Simulation summary

* Cd5SSe4 in I-4m2: DFT-PBEsol calculated electronic band gap 0.55 eV
* In$_2$CH$_2$ in No. 119: PBE0 calculated electronic band gap 1.91 eV
* Pb2Ge2Se3Te in Pm: HSE06@PBE calculated electronic band gap 0.56 eV
* Cd$_2$HgS$_3$ in No. 119, +1% biaxial strain in the (001) plane: HSE06@PBE (remark: doubtful: the k-mesh, or the interpolation on it, may be too coarse) calculated electronic band gap 1.31 eV
* ordered Mg$_{0.25}$Cd$_{0.75}$S$_{0.25}$Se$_{0.75}$ in No. 160: optB88-vdW calculated electronic band gap 0.87 eV
* BiF$_4$Rb in No. 166: SCAN calculated electronic band gap 4.97 eV
* RbBiRu2O6 in P4/mmm: optB86b-vdW calculated electronic band gap 0.00 eV
* InO$_3$P in No. 160, +1.5% uniaxial strain along [11-20], other dimensions held: HSE06@PBE calculated electronic band gap 1.82 eV
* Pd$_3$Ti in No. 221, on the lattice of TiRh3: DFT-PBE calculated electronic band gap 0.00 eV
* CIn$_2$O in No. 156: DFT-PBE calculated electronic band gap 0.00 eV
* GST124, two-dimensional structure: GLLB-SC calculated electronic band gap 0.80 eV
* Al$_2$BN$_3$ in No. 156, at 2 GPa: DFT-PBEsol calculated electronic band gap 4.24 eV
* 8H-silicon carbide: HSE06@PBE calculated electronic band gap 2.69 eV; vs expt.: band gap = 2.86 eV (8H, indirect, exciton gap)
* yttrium orthoaluminate in No. 74, +1.5% uniaxial strain along [001], other dimensions held: AM05 calculated electronic band gap 4.28 eV
* HfS$_7$SeSn$_3$ in No. 156, on the lattice of TiSn3S7Se: PBE+D3(BJ) calculated electronic band gap 0.34 eV
* vacancy-ordered double perovskite Rb2SnCl6 in Fm-3m, +3% uniaxial strain along [110], other dimensions held: DFT (r2SCAN) calculated electronic band gap 3.07 eV; vs expt.: unstrained Rb2SnCl6 (Fm-3m): optical gap = 4.42 eV (powder, diffuse reflectance)
* zirconium diselenide, two-dimensional structure: DFT-PBE calculated electronic band gap 0.50 eV
* Mo$_2$P$_4$ReTa in No. 25, +2% biaxial strain in the (001) plane, other dimensions held: DFT-PBEsol calculated electronic band gap 0.00 eV
* ordered Zr$_{0.25}$Ti$_{0.75}$O$_2$ in No. 71, +2% biaxial strain in the (001) plane: GFN1-xTB (tight binding) calculated electronic band gap 1.61 eV
* Al$_2$HfO$_6$Sr in No. 44, on the lattice of SrAl2TiO6: DFT (r2SCAN) calculated electronic band gap 4.51 eV
* Ga3PAsSb in Imm2, +1% biaxial strain in the (001) plane: HSE06@PBE calculated electronic band gap 0.96 eV
* In4As3N in P-43m: optB86b-vdW calculated electronic band gap 0.00 eV
* Sn2SeTe in Amm2, -3% biaxial strain in the (001) plane: PBE0 (remark: doubtful: the run may have ended in a false, metastable or unconverged electronic or spin state) calculated electronic band gap 0.00 eV
* ordered MoSe$_{0.5}$S$_{1.5}$, two-dimensional structure, +2.4% uniaxial strain along a shortest lattice vector: HSE06@PBE calculated electronic band gap 2.18 eV